DFT results

crystal, symmetry, lab value, functional, result
BaLaInSe4, P21, -, HSE06 hybrid DFT, calculated least direct gap 2.39 eV
PtAsP, P213, -, HSE06 hybrid DFT, calculated least direct gap 1.82 eV
BiSbTe3, #12, -, HSE06 hybrid DFT, calculated least direct gap 1.05 eV
LiBeN, #129, -, HSE06 hybrid DFT, calculated least direct gap 4.92 eV
KLi2TaTe4, #121, -, HSE06+D3, calculated least direct gap 1.61 eV; density 4.99 g/cm³; energy above competing phases 207 meV/atom
SrCaB12O8N8, #7, -, HSE06 hybrid DFT, calculated least direct gap 5.93 eV
TaFeAs, #216, -, HSE06 hybrid DFT, calculated least direct gap 2.57 eV
BeB2S4, #7, -, HSE06 hybrid DFT, calculated least direct gap 3.72 eV
CaCu2O2, #141, -, HSE06 hybrid DFT, calculated least direct gap 2.75 eV
BeZrN2, P3m1, -, HSE06 hybrid DFT, calculated least direct gap 3.61 eV
Re2Fe3Si8, #88, -, HSE06 hybrid DFT, calculated least direct gap 1.82 eV
ScRh(BO3)2, R-3, -, HSE06 hybrid DFT, calculated least direct gap 3.86 eV
TiTa2O6, #136, -, HSE06 hybrid DFT, calculated least direct gap 0.75 eV
ZnBe4O5, I-4, -, r²SCAN+U, calculated least direct gap 5.70 eV
Sr3PtAs2, #167, -, HSE06 hybrid DFT, calculated least direct gap 1.95 eV; density 5.54 g/cm³
K2AgAuTe2, C2/m, -, r2SCAN meta-GGA, calculated least direct gap 2.62 eV; calculated band gap with spin-orbit coupling 2.32 eV
TeSeO4, P42/m, -, HSE06 hybrid DFT, calculated least direct gap 4.87 eV; calculated band gap with spin-orbit coupling 4.77 eV
RaBaCe2As4, #74, -, HSE06 hybrid DFT, calculated least direct gap 0.94 eV
Ca3LaHfTa3O14, #166, -, HSE06 hybrid DFT, calculated least direct gap 4.33 eV; density 6.86 g/cm³; energy above competing phases -6 meV/atom
Ge2TeI2, R-3m, -, HSE06 hybrid DFT, calculated least direct gap 1.64 eV
Mg4HgS5, #160, -, HSE06 hybrid DFT, calculated least direct gap 2.28 eV; calculated band gap with spin-orbit coupling 2.27 eV; density 3.26 g/cm³; energy above competing phases 23 meV/atom
Be3AlN3, #194, -, HSE06 hybrid DFT, calculated least direct gap 6.92 eV; density 3.19 g/cm³; energy above competing phases 70 meV/atom
MgGaB6, #64, -, HSE06 hybrid DFT, calculated least direct gap 1.75 eV; calculated band gap with spin-orbit coupling 1.50 eV
Li8InGa7Te16, P2, -, r²SCAN+rVV10, calculated least direct gap 0.88 eV
Hf3TiPt4Sn4, #215, -, r2SCAN meta-GGA, calculated least direct gap 1.06 eV
NaW2SbO8, #1, -, HSE06 hybrid DFT, calculated least direct gap 4.16 eV; calculated band gap with spin-orbit coupling 3.81 eV
TlBi(CO3)2, #4, -, HSE06 hybrid DFT, calculated least direct gap 4.99 eV
Zr10Ni10Cu3Sn4Bi9, #146, -, HSE06 hybrid DFT, calculated least direct gap 0.64 eV
magnesium metagermanate ilmenite, -, "density = 4.97 g/cm³ (ilmenite); MgGeO3 (Pbca): optical gap = 5.68 eV (polycrystal, 295 K, diffuse reflectance)", HSE06 hybrid DFT, calculated least direct gap 6.15 eV; calculated band gap with spin-orbit coupling 6.00 eV; density 4.97 g/cm³; energy above competing phases 14 meV/atom
MgSnN2 (magnesium tin nitride), #55, "MgSnN2 (alloy, Fm-3m): band gap = 2.3 eV", HSE06 hybrid DFT, calculated least direct gap 2.03 eV; density 5.03 g/cm³; energy above competing phases 57 meV/atom
CaTiO3 (calcium titanate), #57, "CaTiO3 (orthorhombic perovskite, Pnma): smallest direct gap = 3.5 eV (Gamma-Gamma, approximate); CaTiO3 (perovskite, Pnma): density = 4 g/cm³ (specific gravity)", r²SCANh, calculated least direct gap 3.94 eV; density 4.05 g/cm³; energy above competing phases -28 meV/atom
Li2BiSbO6, #146, -, HSE06 hybrid DFT, calculated least direct gap 3.43 eV; calculated band gap with spin-orbit coupling 3.32 eV